Computed values

## Ti3TaRu4(110) surface in P4/mmm, 10.9 Å thick film
GGA-PBEsol results
density of states within about 0.2 eV of the Fermi level: 0.696 states/eV per atom

## HfZr2PtTe8 in P3m1, neutral Zr vacancy (site 2 of 2), 36-atom cell, from the pure elements
r2SCAN+D3(BJ) results
remark: doubtful: the cell's symmetry or starting geometry may have kept it from a lower structure
defect formation energy: 5.62 eV

## YFeF6(100) surface in C2/m, 13.1 Å thick film
HSE results
net moment: 0.62 μB per atom

## GeSeTe in Pmm2, sheet, 1 layer
r2SCAN+rVV10 results
remark: doubtful
density of states within about 0.2 eV of the Fermi level: 0.239 states/eV per atom

## WC-type MoP, zinc substitutional on molybdenum, 1 out of 27
HSE results
density of states within about 0.4 eV of the Fermi level: 0.305 states/eV per atom

## TaCrGaC in P-3m1
GGA-PBEsol results
bulk modulus: 203 GPa

## Fe2Co2Ge, film with its surfaces parallel to the (0001) planes, approximately 12 Å thick, indexed in the unit cell of the ordered structure
PBEsol+SOC results
work function: 4.21 eV

## CoPtF6 in R-3, (10-10) surface, 5.8 Å film
GGA-PBEsol results
work function: 7.89 eV

## Ag2HgSnS3Te in Cm
PET-OMAD-S+D3(BJ) (machine-learned potential) results
bulk modulus: 42 GPa

## LiF2H in P63/mmc, neutral hydrogen vacancy, 32 atoms per supercell
ωB97X results
calculated gap between filled and empty levels: 9.678 eV
net spin moment of the cell: 1 μB
largest spin moment on one atom: 0.461 μB

## Fe2CoNi3 in P-3m1, (11-20) surface, 3.7 Å film
HSEsol results
remark: doubtful: the cells may be in different spin or electronic states, so their differences needn't come from the stated change
net moment: 1.84 μB per atom

## fcc Rh(001) surface, 17.0 Å thick film
r²SCAN results
surface energy: 2.60 J/m²

## Ba2TaO4 in I4/mmm
GGA-PBEsol results
bulk modulus: 129 GPa

## Ca2Pt3AlGe4 in P-4m2
MS1 results
density of states within about 0.4 eV of the Fermi level: 0.401 states/eV per atom

## Ca3CoMnO6 in R-3c, neutral cobalt vacancy, 44 atoms per supercell
HSE results
remark: doubtful
calculated widest gap near the Fermi level: 1.448 eV
measured: Ca3CoMnO6 (R-3c): band gap 1.73 eV (film, UV-visible absorption)

## Pt3SeS5 in Cm, nanosheet, 1 monolayer
LDA results
remark: doubtful: it includes the strain energy of another functional's geometry
energy of formation: -0.45 eV per atom

## Ti5Mo in P-1, neutral Ti vacancy (13-fold site), 36-atom cell
rev-vdW-DF2 results
density of states within about 0.4 eV of the Fermi level: 1.331 states/eV per atom

## ZrSnS4 in Cm, nanosheet, number of layers: 4
LDA results
calculated band gap: 0.19 eV

## Ba8La in I4/mmm
GGA-PBEsol results
density of states within about 0.2 eV of the Fermi level: 1.655 states/eV per atom
shear modulus (Hill average): 6.03 GPa
Young's modulus (Hill average): 14.93 GPa
elastic constant C11: 22.71 GPa
elastic constant C12: -1.67 GPa
elastic constant C13: 7.47 GPa

## TaNb2Ge6 in C222, (001) surface, 13.5 Å film
GGA-PBEsol results
density of states within about 0.2 eV of the Fermi level: 0.651 states/eV per atom

## Sr6PtBi2 in P-62m
vdW-DF2 results
density of states within about 0.4 eV of the Fermi level: 0.597 states/eV per atom

## Rh4P4SeS3 in R3
r²SCAN results
volume: 15.5 Å³ per atom

## Zr8C5N3 in R-3m, B substituting for N, 1 in 6
HSE results
density of states within about 0.4 eV of the Fermi level: 0.158 states/eV per atom

## La2YCu3O6 in C2/m, (110) surface, 10.8 Å film
HSE results
ionization potential: 4.91 eV